At the r2SCAN level, triclinic FeSe<sub>2</sub> (space group P1) shows an average volume per atom of 23.7 Å³/atom. As measured, FeSe2 (Pnnm) has a volume of 16.48 Å³/atom (50 K, diffraction).

At the r2SCAN level, orthorhombic ScB<sub>3</sub>O<sub>6</sub> (space group Ibam) shows an average volume per atom of 8.9 Å³/atom.

According to r2SCAN, Ni47Cu16Sn (space group I4/mmm) has an average volume per atom of 10.8 Å³/atom.

According to r2SCAN, cubic VCr (space group Pm-3m) (spin-restricted) has an average volume per atom of 12.1 Å³/atom.

According to r2SCAN, monoclinic CaLaAl<sub>3</sub>O<sub>7</sub> (space group P2<sub>1</sub>) has an average volume per atom of 13.1 Å³/atom.

According to r2SCAN, cubic CaNd<sub>63</sub> (space group Fm-3m) has an average volume per atom of 35.6 Å³/atom.

At the r2SCAN+rVV10 level, hexagonal ThAg<sub>2</sub> (space group P6/mmm) shows an average volume per atom of 22.5 Å³/atom. Experiment gives it a volume of 22.65 Å³/atom (diffraction).

At the PBEsol level, tetragonal FeBe<sub>12</sub> (space group I4/mmm) shows an average volume per atom of 7.9 Å³/atom.

According to r2SCAN+rVV10, rhombohedral Sc<sub>4</sub>SiS<sub>2</sub> (space group R-3m) has an average volume per atom of 19.8 Å³/atom.

At the r2SCAN level, monoclinic Sc<sub>4</sub>Ga<sub>2</sub>O<sub>9</sub> (space group P2<sub>1</sub>/c) shows an average volume per atom of 11.8 Å³/atom.

At the r2SCAN level, monoclinic ThONH (space group P2<sub>1</sub>/m) shows an average volume per atom of 12.7 Å³/atom.

At the r2SCAN level, monoclinic Bi<sub>5</sub>AlGeO<sub>12</sub> (space group C2) shows an average volume per atom of 13.5 Å³/atom.

At the r2SCAN level, orthorhombic TiNbC (space group Imma) shows an average volume per atom of 13.6 Å³/atom.

At the r2SCANh level, trigonal Sc<sub>18</sub>Mo<sub>2</sub>TeO<sub>36</sub> (space group P-3) shows an average volume per atom of 11.2 Å³/atom.

At the r2SCAN level, monoclinic Sc<sub>2</sub>NbC<sub>2</sub> (space group C2/c) shows an average volume per atom of 14.7 Å³/atom.

At the HSE06 level, Ba3WO6 (space group Fm-3m) shows an average volume per atom of 17.2 Å³/atom.

According to r2SCAN, orthorhombic Mg<sub>2</sub>Ag<sub>5</sub>Al (space group Pbam) has an average volume per atom of 17.2 Å³/atom.

According to r2SCAN+rVV10, orthorhombic ZrSnSe<sub>4</sub> (space group Imm2) has an average volume per atom of 26.5 Å³/atom.

According to r2SCAN, cubic CrNi<sub>27</sub>Si<sub>26</sub> (space group Pm-3m) (spin-restricted) has an average volume per atom of 11.0 Å³/atom.

At the PBEsol level, Y3HfO6 (space group P21/m) shows an average volume per atom of 12.8 Å³/atom.

According to r2SCAN+rVV10, VAs (space group F-43m) has an average volume per atom of 22.6 Å³/atom.

According to r2SCAN+rVV10, monoclinic Zn(IO<sub>3</sub>)(OH) (space group Cc) has an average volume per atom of 13.8 Å³/atom.

According to r2SCAN, orthorhombic UWSi (space group Pnma) has an average volume per atom of 17.5 Å³/atom.

At the HSE06+D3 level, GaS (space group R3m) shows an average volume per atom of 20.8 Å³/atom. When GaS (P63/mmc) is measured, the volume is 21.57 Å³/atom (diffraction).